DFT results

Formula  Space group  Theory  Bulk modulus [GPa]  measured
alpha-BiFeO3  -  r²SCAN  109  bulk modulus 100 GPa (powder, synchrotron XRD in a diamond anvil cell at room temperature)
Cu2ZnWO5  P4/n  r²SCAN  111  -